MACE-MPA-0 (machine-learned potential) run on Pb2AlTaO6 (#225), on the lattice of Ba2AlTaO6 (remark: without LO-TO splitting) finished: highest phonon wavenumber at q = 0 (without LO–TO splitting) = 725 cm^-1
PBE run on cinnabar-type HgTe finished: lowest optical phonon frequency at Γ (imaginary shown as negative) = 15.50 cm^-1
PET-MAD-S 1.6 (machine-learned potential) run on ZrTiV2Si4 (Pmmm) finished: G_VRH = 34.50 GPa, aggregate Young's modulus Y (VRH) = 95.37 GPa
PBE+U run on spinel MnFe2O4 finished: calculated Eg sampled on the k-grid (possibly larger than the full-zone gap, set to 0 when less than 0.1 eV) = 1.33 eV
PBE run on Sc3TiN4 (#221) (remark: doubtful) finished: average DOS within approximately ±0.2 eV of the Fermi level = 0.160 states/eV per atom
PET-OMat-S (machine-learned potential) run on RuBi2FeO6 (#12) (remark: without LO-TO splitting) finished: highest phonon wavenumber at q = 0 (without LO–TO splitting) = 634 cm^-1
PBEsol run on Sr2CaMoO6 (#225), on the lattice of Ba2CaMoO6 (remark: without LO-TO splitting) finished: highest phonon wavenumber at q = 0 (without LO–TO splitting) = 800 cm^-1
PET-OMat-S (machine-learned potential) run on Mn2Se3 (#148) finished: heat of formation = -0.44 eV per atom
PBE run on In2NCl, 2D sheet finished: directionally averaged hole effective mass (harmonic mean) = 0.200 m_0
PBE run on β-Li2SO4, -2% uniaxial strain along [010] finished: strain energy = 1.046 meV/atom, σ_uniaxial (tensile > 0) = -1.135 GPa
rev-vdW-DF2 run on Mo2SeTe3 (#187) finished: heat of formation = -0.34 eV per atom
PBEsol run on BeZn3S3Se (#160) finished: heat of formation = -0.79 eV per atom
r²SCAN run on alpha-NaVO3 finished: largest atomic spin magnetic moment = 0.000 Bohr magnetons
LDA run on In4SnSiO10 (#38) finished: directionally averaged hole effective mass (harmonic mean) = 2.824 m_0
PBEsol run on Fe2Co2PtNi (Amm2), +2.4% biaxial strain in the (010) plane finished: volume per atom = 11.8 Å³ per atom
LDA run on CoPdSi2 (#4), +2.4% uniaxial strain along [100] finished: average DOS within approximately ±0.2 eV of the Fermi level = 0.408 states/eV per atom, strain energy = 3.122 meV/atom, σ_uniaxial (tensile > 0) = 3.305 GPa
PBEsol run on CdZnSeTe (P3m1), -0.5% biaxial strain in the (0001) plane (remark: without LO-TO splitting) finished: highest phonon wavenumber at q = 0 (without LO–TO splitting) = 185 cm^-1
PW91 run on In2SeS, 2D sheet (remark: doubtful) finished: conduction band minimum below the vacuum level = 4.78 eV
PBEsol run on W2In2BC (#38) finished: unit-cell edge length a = 2.980 Å, b = 3.020 Å, cell parameter along the c axis = 19.35 Å, D_calc = 11.83 g/cc, average nearest-neighbor distance ⟨dNN⟩ = 2.333 Å
PBE run on SnMgO2, 2D sheet finished: CBM effective mass = 0.85 m_0
PBEsol run on rock-salt TaC finished: bulk modulus K = 346 GPa [experiment: bulk modulus 330 GPa (298 K, isothermal)]
PBEsol run on PbZrO3 (#38), +1% biaxial strain in the (001) plane finished: unit-cell edge length a = 4.156 Å, b = 5.920 Å, cell parameter along the c axis = 5.940 Å, D_calc = 7.873 g/cc, average nearest-neighbor distance ⟨dNN⟩ = 2.100 Å, shortest Zr nearest-neighbour distance = 2.019 Å [experiment: PbZrO3 (Amm2): a = 4.134, b = 5.89, c = 5.897 Å (diffraction, on the paper's own axes); unstrained PbZrO3 (Pbam): density 8.3 g/cm³]
optB88-vdW run on ZrSiC2 (#186), -3% biaxial strain in the (0001) plane finished: CBM effective mass = 0.51 m_0
PBE run on PbTiN2 (P-6m2) finished: volume per atom = 15.5 Å³ per atom
PBE run on LiVO2 (#166) finished: volume per atom = 8.6 Å³ per atom
PBE0 run on TiSi2O6 (#21), -1% biaxial strain in the (001) plane finished: calculated Eg^dir = 6.684 eV
WC run on rhombohedral BaTiO3 (R3m), +3% biaxial strain in the (0001) plane finished: strain energy = 22.68 meV/atom, avg. in-plane stress (+ = tension) = 8.819 GPa
PBE run on ZrMoSe4 (#187) finished: calculated band gap Eg = 0.00 eV
PBE run on CoCu (#221) finished: total magnetic moment per atom = 0.75 μ_B/atom
PBE run on MgZnO2 (#156), -1% uniaxial strain along [1-100] finished: lowest optical phonon frequency at Γ (imaginary shown as negative) = 128.5 cm^-1, mean clamped-ion dielectric constant = 3.764
r²SCAN run on Re2SSe3, 2D sheet (remark: doubtful) finished: work function Φ = 4.24 eV
vdW-DF-cx run on La3Si2N3O4 (#71) finished: directionally averaged hole effective mass (harmonic mean) = 0.967 m_0